Calculated properties

Compound & Space group & Case & Theory & Remark & Result & lab value \\
\hline
CaNi2O4 & Cmcm & - & PET-OMat-S (machine-learned potential) & - & ΔE relative to I41/a -20.90 meV per atom & - \\
MoTe$_4$W & No. 187 & - & r2SCAN+rVV10 & - & V/N 25.7 Å³ per atom & - \\
Al$_3$AsInN$_3$ & No. 156 & - & LAK & - & electronic density of states near the Fermi level (within about 0.2 eV) 0.114 states/eV per atom & - \\
FeLa$_2$O$_6$V & No. 123 & - & MACE-MPA-0 (machine-learned potential) & - & V/N 12.4 Å³ per atom & - \\
H12CuSnN2O6 & P-1 & - & PET-OMat-S+D3(BJ) (machine-learned potential) & - & V/N 7.6 Å³ per atom & volume = 7.88 Å³/atom (diffraction) \\
Ni2GeSi & Pmc21 & +2% uniaxial strain along [001] & PBE & doubtful & strain energy 2.673 meV per atom & - \\
Al$_2$In$_2$N$_5$Y & No. 8 & +1% uniaxial deformation along [010] & RPBE & - & direction-averaged hole mass m$_h$ (harmonic mean) 1.853 mₑ & - \\
IK & No. 194 & at p = 1 GPa & MACE-MPA-0 (machine-learned potential) & without LO-TO splitting & highest phonon wavenumber at q = 0 (without LO–TO splitting) 136 cm-1 & IK (Fm-3m): highest zone-centre phonon = 101 cm⁻¹ (film, far-infrared transmission) \\
Ge$_2$Si$_2$TiZr & No. 5 & under biaxial strain of +1% in the (001) plane & r²SCAN & - & V/N 16.5 Å³ per atom & - \\
AsILuRb & No. 160 & at p = 4 GPa & r²SCAN & - & effective mass of electrons 0.64 mₑ & - \\
NaCl-type LaS & - & - & PW91 & - & V/N 25.7 Å³ per atom & volume = 24.24 Å³/atom (diffraction) \\
Ge$_2$N$_4$Zr & No. 160 & - & PET-MAD-S 1.6 (machine-learned potential) & - & incompressibility 199 GPa & - \\
HMo & No. 131 & - & revTPSS & doubtful: it includes the strain energy of another functional's geometry & formation energy 0.24 eV atom⁻¹ & - \\
O$_8$SiSn$_3$ & No. 3 & - & MACE-MPA-0 (machine-learned potential) & without LO-TO splitting & highest phonon wavenumber at q = 0 (without LO–TO splitting) 735 cm-1 & - \\
Cu$_6$GeSn & No. 25 & -0.8% uniaxial deformation along [010] & PET-MAD-S 1.6 (machine-learned potential) & - & V/N 13.2 Å³ per atom & - \\
wurtzite BrLi & - & -4.5% uniaxial deformation along [1$\bar{1}$00] & PBEsol & - & static dielectric constant ε$_0$ 4.7 & unstrained BrLi (Fm-3m): static permittivity = 13.25 \\
Na$_2$NbO$_6$Ta & No. 25 & - & r²SCAN & doubtful & direction-averaged hole mass m$_h$ (harmonic mean) 1.590 mₑ & - \\
ScGaO3 & Cm & -2.4% biaxial strain in the (010) plane & r2SCAN+D3(BJ) & - & strain energy 14.21 meV per atom; average in-plane stress (σ$_{xx}$ + σ$_{yy}$)/2 (tensile > 0) -8.650 GPa & - \\
W2SSeTe2 & P3m1, trigonal & at 1 GPa & GLLB-SC & - & direction-averaged hole mass m$_h$ (harmonic mean) 0.920 mₑ & - \\
BiBr$_4$Li & - & two-dimensional structure, under an in-plane biaxial strain of +1% & LDA & doubtful & direction-averaged hole mass m$_h$ (harmonic mean) 1.249 mₑ & - \\
FNSn & No. 216 & - & WC & - & V/N 12.3 Å³ per atom & - \\
HfTi7Si8 & Pm & -3% biaxial strain in the (001) plane & PBE & - & electronic density of states near the Fermi level (within about 0.4 eV) 0.401 states/eV per atom & - \\
MoO3-II & P21/m & +1% uniaxial strain along [010], other dimensions held & rev-vdW-DF2 & - & theoretical bandgap 1.71 eV & unstrained MoO3 (Pnma): band gap = 2.8 eV (powder, diffuse reflectance) \\
GeMoSi & No. 107 & - & PET-OMat-S (machine-learned potential) & - & V/N 14.4 Å³ per atom & - \\
AgAlAu & No. 160 & +3.6% shear deformation between [0001] and [11$\bar{2}$0] & PBE & - & electronic density of states near the Fermi level (within about 0.2 eV) 0.267 states/eV per atom; ⟨v$_F$⟩ 10.54 10⁵ m/s; strain energy 2.427 meV per atom; τ 1.289 GPa & - \\
C$_6$Ta$_5$Ti & No. 164 & - & PET-OMAD-S (machine-learned potential) & without LO-TO splitting & highest phonon wavenumber at q = 0 (without LO–TO splitting) 702 cm-1 & - \\
TaNb3 & Pm-3n & - & TPSS & - & V/N 18.6 Å³ per atom & - \\
HfS$_2$Se$_2$Sn & No. 156 & - & r2SCAN+D3(BJ) & without LO-TO splitting & highest phonon wavenumber at q = 0 (without LO–TO splitting) 332 cm-1 & - \\
Si$_4$TaTi & No. 38 & - & PBE & doubtful: it includes the strain energy of another functional's geometry & formation energy -0.43 eV atom⁻¹ & - \\
CdO$_2$Sn & No. 99 & - & PBE0@PBE & - & theoretical bandgap 1.75 eV & - \\
CuPt-ordered AsGa$_2$P & - & - & r²SCAN & doubtful: it includes the strain energy of another functional's geometry & formation energy -0.47 eV atom⁻¹ & - \\
YScAl2O6 & P21/c & - & PBE & - & formation energy -3.07 eV atom⁻¹ & - \\